First-principles data

With HSE06 with spin-orbit coupling, we obtain for HgBH4 [P42/mnm] a theoretical band gap of 4.21 eV.

With r2SCAN+rVV10, we obtain for monoclinic MnCoAsF [P21/c, No. 14] a formation energy of -1.18 eV per atom.

Calculations on delafossite CuRhO2 [R-3m] with r2SCAN+rVV10 yield a theoretical band gap of 0.99 eV. Measurements on CuRhO2 (R-3m) find an optical gap of 1.9 eV (roughly, at an unstated temperature, by diffuse reflectance, on a powder).

Calculations on rhombohedral K21Sm5Th3Sb16 [R3, No. 146] with HSE06 (remark: 4f levels left out) yield a theoretical least direct gap of 1.81 eV and a theoretical band gap with spin-orbit coupling of 1.66 eV.

With r²SCAN, we obtain for tetragonal TiAu6 [I4/mmm, No. 139] a formation energy of 0.02 eV per atom.

Calculations on monoclinic V3Se5 [C2/m, No. 12] with r2SCAN+rVV10 yield a formation energy of -0.93 eV per atom.

Calculations on Y3BiO6 [P-1] with r2SCAN+rVV10 yield a formation energy of -3.20 eV per atom.

Calculations on Y4Mn3Co3Al2 [C2/m] with r²SCAN yield a formation energy of -0.19 eV per atom.